Computed values

Al2NP(010) surface [Cm, no. 8], d_slab = 6.9 Å
functional: HISS
calculated minimum vertical band gap: 2.993 eV

CaFAt [P4/nmm, no. 129], two-dimensional (2D) nanosheet, 1L
functional: LDA
calculated minimum vertical band gap: 3.502 eV

Cd4HgSe2Te3 [R3m, no. 160]
functional: HSE06
calculated minimum vertical band gap: 0.704 eV

Ca2SnSe4 [Pbam, no. 55]
functional: HSE06
calculated minimum vertical band gap: 1.004 eV

Ga3AlPAs3 [P3m1], (11-20) surface, 4.0 Å film
functional: HISS+SOC
calculated minimum vertical band gap: 2.889 eV

CsIO3 [Pmn21]
functional: r²SCAN
calculated minimum vertical band gap: 3.435 eV
expt.: CsIO3 (R3m): band gap 4.2 eV (powder)

GeTe2 [I-42d], (110) surface, 8.3 Å film
functional: GW (G₀W₀@r2SCAN)
remark: doubtful
calculated minimum vertical band gap: 0.727 eV

Sn2BiSbTe5(010) surface [Cm, no. 8], d_slab = 6.2 Å
functional: rSCAN
calculated minimum vertical band gap: 1.058 eV

SrInAlTe4, (100) slab, around 12 Å in thickness, indices relative to the ordered structure's axes
functional: HISS
calculated minimum vertical band gap: 2.294 eV

Hg2Zn2SeTe3(11-20) surface [P3m1, no. 156], d_slab = 8.7 Å
functional: HSE06
calculated minimum vertical band gap: 1.864 eV

In2Al2NP3 [P3m1], (11-20) surface, 9.6 Å film
functional: r²SCAN
calculated minimum vertical band gap: 1.119 eV

WReS4 [P-1, no. 2], two-dimensional (2D) nanosheet, number of layers: 2
functional: TM
remark: doubtful: the gap is so narrow that the bands may be crossed or inverted
calculated minimum vertical band gap: 0.254 eV

CsSnS3 [P-1], (110) surface, 14.4 Å film
functional: HSE06
calculated minimum vertical band gap: 3.019 eV
expt.: bulk CsSnS3 (triclinic, P-1): band gap 2.44 eV

RbAg3Te2(110) surface [C2/m, no. 12], d_slab = 13.0 Å
functional: HSE06
calculated minimum vertical band gap: 1.470 eV

In4GaAs3Sb2(11-20) surface [R3m, no. 160], d_slab = 4.4 Å
functional: PBEsol
calculated minimum vertical band gap: 1.510 eV

BaO6Cl2 [Fdd2], (010) surface, 13.3 Å film
functional: PBEsol
calculated minimum vertical band gap: 5.154 eV

Cd2SeTe [Pmn21, no. 31]
functional: HSE06@PBE
calculated minimum vertical band gap: 1.095 eV

SnGe4Se2Te3 [R3m], (11-20) surface, 6.2 Å film
functional: HSE12
remark: doubtful: the cell's symmetry or starting geometry may have kept it from a lower structure
calculated minimum vertical band gap: 1.356 eV

Ga5P3As2 [C2], (100) surface, 13.1 Å film
functional: HSE06@PBE
calculated minimum vertical band gap: 1.769 eV
expt.: GaP0.6As0.4 (alloy, F-43m): smallest direct gap 2.16 eV (polycrystal, 1e+17 carriers per cm³, 300 K, electroreflectance)

In4AlAs3Sb2 [Cm, no. 8]
functional: HSE06
calculated minimum vertical band gap: 0.266 eV

Ga2BN2P(100) surface [Imm2, no. 44], d_slab = 8.0 Å
functional: PBEsol+D3(BJ)
calculated minimum vertical band gap: 1.472 eV

Ba2Se3 [I41md, no. 109]
functional: PBEsol
calculated minimum vertical band gap: 0.592 eV

ZrSnSe4 [P2/c, no. 13], two-dimensional (2D) nanosheet, 1L
functional: r2SCAN+D3(BJ)
calculated minimum vertical band gap: 0.920 eV

AlP3, (10-11) slab, ca. 10 Å thick, outermost aluminum exchanged for indium
functional: HSE06
calculated minimum vertical band gap: 1.660 eV